Task: estimate the DFT-r2SCAN result for HfSiO4 (space group No. 113) (same cell size and shape as HfTiO4).
Answer: hole effective mass mh* harmonically averaged over directions 2.502 mₑ

Q: What does SevenNet-l3i5 (machine-learned potential) give for PbSc2NbO6 (space group R32) (remark: without LO-TO splitting)?
A: The highest-frequency Γ mode without LO–TO splitting is 655 cm⁻¹.

Task: estimate the DFT-PBE result for WRe3 (space group No. 123).
Answer: atomic volume 15 Å³/atom

Experimentally, CdTe (F-43m) has a band gap of 1.5 eV (bulk).
Q: What does DFT-HSE06 give for zinc blende CdTe (space group No. 216)?
A: The calculated Eg is 1.4 eV.

Task: estimate the PET-MAD-S 1.6+D3(BJ) (machine-learned potential) result for HfPI (space group No. 156).
Answer: C44 11.36 GPa and polycrystalline Poisson's ratio ν (Hill average) 0.204

Measurements on MnB (Pnma) at ambient pressure find a saturation moment per atom of 0.96 μB (0 K).
Task: estimate the DFT-PBEsol result for FeB-type MnB (at p = 4.5 GPa).
Answer: net spin moment 0.9 μB per atom

Task: estimate the DFT-PBE result for NbTiSi2 (space group No. 187).
Answer: density of states within about 0.2 eV of the Fermi energy 0.490 states/eV per atom and mean Fermi speed 5.656 10⁵ m/s

Q: What does DFT-PBE give for HfTi2MoN4 (space group P3m1) (at 6 GPa)?
A: The atomic volume is 10 Å³/atom.

Q: What does WC give for InGa3Al2P6 (space group No. 8) (remark: doubtful: it includes the strain energy of another functional's geometry)?
A: The formation energy from the elements is -0.4 eV atom⁻¹.

Q: What does SevenNet-l3i5 (machine-learned potential) give for ordered Hf0.75Zr0.25N (space group No. 221)?
A: The atomic volume is 12 Å³/atom.

Task: estimate the DFT-HSE06 result for a sheet of InSe.
Answer: calculated Eg 2.5 eV

Task: estimate the DFT-r2SCAN result for Si2GeP4 (space group No. 11).
Answer: atomic volume 22 Å³/atom

Q: What does DFT (LDA) give for Ni2InSb (space group No. 31) ([001] axis strained uniaxially by -4.5%)?
A: The density of states within about 0.2 eV of the Fermi energy is 0.454 states/eV per atom, the E_strain is 4.645 meV atom⁻¹ and the uniaxial stress (tension positive) is -1.621 GPa.

Task: estimate the PBE+U result for Sr2InCrO5 (space group No. 46).
Answer: atomic volume 15 Å³/atom

Task: estimate the PET-OMAD-S (machine-learned potential) result for ZnTiIr2 (space group No. 225) (-2.4% isotropic strain within the (111) plane).
Answer: min. optical phonon freq. at Γ (imag. as negative) 167.8 cm⁻¹

Task: estimate the DFT-PBE result for ottemannite Sn2S3 ([010], [001] shear strain component = +1.5%).
Answer: hole effective mass mh* harmonically averaged over directions 0.705 mₑ

Task: estimate the DFT-PBEsol result for CeNiSn (space group No. 62) (relaxed from Pnma).
Answer: total-energy difference E − E_P63/mmc -63.28 meV atom⁻¹

When unstrained SiO2 (P63/mmc) is measured, the volume is 15.23 Å³/atom (diffraction).
Task: estimate the non-SCC DFTB (tight binding) result for high tridymite (SiO2) (+2.4% isotropic strain within the (0001) plane).
Answer: atomic volume 17 Å³/atom

Task: estimate the DFT-PBEsol result for Cs2Te (space group Fm-3m).
Answer: total-energy difference E − E_P63/mmc -27.38 meV atom⁻¹

Task: estimate the r²SCAN+rVV10 result for a sheet of ordered WSe1.5S0.5 (+0.5% in-plane biaxial strain).
Answer: CBM effective mass 0.33 mₑ

Q: What does PBE+U give for Li3Co4NbO8 (space group No. 12)?
A: The cell parameter a is 10.32 Å, the b-axis length is 6.094 Å, the cell length c is 6.096 Å and the conventional unit-cell parameter β is 125.9 deg.

Q: What does PBE+D3(BJ) give for TaSn2S6 (space group No. 164)?
A: The atomic volume is 21 Å³/atom.

Task: estimate the DFT (LDA) result for Ga2AlN2As (space group No. 156).
Answer: density of states within about 0.2 eV of the Fermi energy 0.162 states/eV per atom

Q: What does PBE+D3(BJ) give for TiSSe (space group No. 10) (same cell size and shape as HfSSe)?
A: The avg. NN distance rNN is 2.512 Å and the average distance from the Ti site to its 6 nearest neighbors is 2.537 Å.

Task: estimate the GLLB-SC result for Tl2As2TiS6 (space group P-3).
Answer: calculated direct gap Eg,dir 1.867 eV

Q: What does PET-MAD-S 1.6 (machine-learned potential) give for ordered InP0.5As0.5 (space group No. 115)?
A: The bulk modulus is 60 GPa.

Task: estimate the DFT-r2SCAN result for SnGeO4 (space group P321).
Answer: hole effective mass mh* harmonically averaged over directions 1.565 mₑ

Q: What does PBE+D3(BJ) give for AlB5N5Sb (space group No. 8)?
A: The mass density is 2.817 g/cm3, the avg. NN distance rNN is 1.554 Å, the cell parameter a is 13.02 Å, the b-axis length is 2.554 Å, the cell length c is 11.31 Å and the conventional unit-cell parameter β is 121.2 deg.

Q: What does WC give for ordered Cd0.5Zn0.5S (space group No. 156)?
A: The calculated direct gap Eg,dir is 1.274 eV.

Task: estimate the MACE-MPA-0 (machine-learned potential) result for rock salt PtH (remark: doubtful: the cell is unstable against strain in DFT).
Answer: C11 189.7 GPa, C12 250.5 GPa and C44 10.45 GPa

Q: What does PW91 give for CrMoO6 (space group P4mm) (remark: doubtful: it relaxed to a cell whose proportions differ from the given one's by over 8%)?
A: The formation energy from the elements is -1.7 eV atom⁻¹.

Q: What does PET-OMAD-S (machine-learned potential) give for TiMoN2 (space group No. 166) (remark: without LO-TO splitting)?
A: The highest-frequency Γ mode without LO–TO splitting is 585 cm⁻¹.